Computed values

orthorhombic La5RuSn2 [No. 55]; GGA-PBEsol; Debye characteristic temperature from elastic data: 195.5 K
orthorhombic Zr2Ir3PtSi4 [No. 21], substitutional Hf on the Zr site (Hf_Zr), substitution level 1/6; r²SCAN; near-Fermi-level density of states (DOS, window half-width ≈ 0.4 eV): 0.350 states/eV per atom
rhombohedral K2AgNiBr6 [No. 148], (10-10) face, 4.2 Å thick film; LDA; E_vac − E_CBM: 6.35 eV
MoAl5 [R-3c], Li substituting for Mo, 1 in 8; GGA-PBEsol; near-Fermi-level density of states (DOS, window half-width ≈ 0.4 eV): 0.300 states/eV per atom
tetragonal CaAu2Si2 [No. 139], (1 0 0) face, 8.6 Å thick film; r²SCAN; E_surf: 0.96 J m⁻²
MgAg2GeSe4 [I-4]; r²SCAN; wavenumber of the lowest-lying optical phonon at the Brillouin zone centre (negative if imaginary): 20.82 cm^-1
hexagonal ordered In0.5Ga0.5Se [No. 187], substitutional Br on the Se site (Br_Se) (site 2 of 4), substitution level 1/24; PET-OMat-S+D3(BJ) (machine-learned potential); substitution energy E_sub: 0.18 eV
tetragonal AuCu8 [No. 139], (1 0 1) face, 9.9 Å thick film; r²SCAN; near-Fermi-level density of states (DOS, window half-width ≈ 0.2 eV): 0.319 states/eV per atom
tetragonal NbNi2Si2 [No. 139]; GGA-PBEsol; wavenumber of the lowest-lying optical phonon at the Brillouin zone centre (negative if imaginary): 161.2 cm^-1
orthorhombic MoRh2 [No. 62], (1 0 0) face, 4.7 Å thick film; r2SCAN+D3(BJ); E_surf: 3.12 J m⁻²
monoclinic NbW4S5Se5 [No. 8], atomically thin sheet, 2-layer stack; r2SCAN+D3(BJ); average nearest-neighbor distance ⟨dNN⟩: 2.444 Å; separation of the outermost nuclei along the surface normal: 9.882 Å; mean spacing of neighbouring layers: 6.306 Å
tetragonal ordered LaNiGe0.5Si0.5 [No. 99], neutral Ge on the Si site (Ge_Si), supercell size: 24 atoms, reference: pure elements; LDA (remark: doubtful: it includes the strain energy of another functional's geometry); defect formation energy: 0.01 eV
rhombohedral Li5Tl2 [No. 166], substitutional Ag on the Tl site (Ag_Tl), substitution level 1/8; GGA-PBEsol; substitution energy E_sub: 0.50 eV
NbMo3S4Se4 [P-6m2], neutral S-on-Se antisite (next to 3 Mo), 36-atom cell; r2SCAN+D3(BJ); near-Fermi-level density of states (DOS, window half-width ≈ 0.4 eV): 0.208 states/eV per atom
hexagonal Y3NiIn3Sn2 [No. 189], (10-10) face, 13.0 Å thick film; vdW-DF2; E_vac − EF: 3.28 eV
tetragonal W2RhCo [No. 139]; r²SCAN; unit cell dimension a: 3.795 Å; cell parameter along the c axis: 7.660 Å
monoclinic Pd3Au2Al [No. 12], neutral vacancy on the Al sublattice (V_Al), supercell size: 36 atoms, reference: pure elements; HSE (remark: doubtful: it includes the strain energy of another functional's geometry); defect formation energy: 3.35 eV
monoclinic ordered TaWSe3.5Te0.5 [No. 6], substitutional Fe on the Ta site (Fe_Ta) (next to 5 Se and 1 Te), substitution level 1/4; LDA; near-Fermi-level density of states (DOS, window half-width ≈ 0.4 eV): 0.367 states/eV per atom; spin polarization around the Fermi energy: 19.55 %; largest local spin magnetic moment μ_spin: 1.274 μ_B
Sc5PS4 [Immm], (001) surface, 9.1 Å film; HISS; computed band gap: 0.00 eV
ordered Zr0.75Ti0.25S2, neutral vacancy on the S sublattice (V_S) (next to 1 Ti and 2 Zr) in a sheet, 36 atoms per supercell; HISS (remark: doubtful); E_vac − E_CBM: 4.98 eV
monoclinic HfWO5 [No. 12]; PBE0; computed maximum gap around the Fermi energy: 4.043 eV; computed E_LUMO − E_HOMO: 4.043 eV
orthorhombic MnFe2Co3Ni4 [No. 25]; PBEsol+DMFT; maximum dynamically screened moment of a d shell in the paramagnetic state: 2.170 μ_B; maximum instantaneous local moment of a d shell: 2.551 μ_B
PbAl2ZrO6 [R3], neutral Zr-on-Al antisite (site 1 of 2), 70-atom cell; r2SCAN+rVV10; total spin magnetic moment of the cell: 1 μ_B; largest local spin magnetic moment μ_spin: 0.181 μ_B
triclinic SrGe2O5 [No. 2]; GGA-PBEsol; cell volume per atom: 12.0 Å³ per atom
rhombohedral CaLa2CrO6 [No. 148], substitutional Cl on the O site (Cl_O), substitution level 1/18; r²SCAN; unit cell dimension a: 5.781 Å; cell parameter along the c axis: 14.04 Å; avg. dopant–NN distance: 2.535 Å; change in average atomic volume: 5.146 %
hexagonal KCdCO3F [No. 188], neutral vacancy on the F sublattice (V_F), 42 atoms per supercell; r2SCAN+rVV10; total spin magnetic moment of the cell: 1 μ_B; largest local spin magnetic moment μ_spin: 0.057 μ_B
monoclinic SrHBr2 [No. 6]; r²SCAN; average distance from Sr to its 7 nearest neighbors: 3.088 Å
tetragonal NbMo3 [No. 123], substitutional Ti on the Nb site (Ti_Nb), substitution level 1/8; GGA-PBEsol; substitution energy E_sub: -0.21 eV
rhombohedral Hf2NbMo3 [No. 166], substitutional Zr on the Hf site (Zr_Hf), substitution level 1/8; TM; near-Fermi-level density of states (DOS, window half-width ≈ 0.4 eV): 0.732 states/eV per atom
hexagonal Mn3Sn [No. 194]; LDA; near-Fermi-level density of states (DOS, window half-width ≈ 0.4 eV): 1.415 states/eV per atom; spin polarization around the Fermi energy: 46.19 %; largest local spin magnetic moment μ_spin: 1.421 μ_B [experiment: ordered moment 3 μB (for Mn, by neutron diffraction)]
Cu3Au-type TiIr3, substitutional W on the Ir site (W_Ir), x_W = 4.17%; LDA; near-Fermi-level density of states (DOS, window half-width ≈ 0.4 eV): 0.727 states/eV per atom
tetragonal LaCuCoP2 [No. 119], (1 0 0) face, 5.9 Å thick film; BLYP; net spin moment: 0.10 μB per atom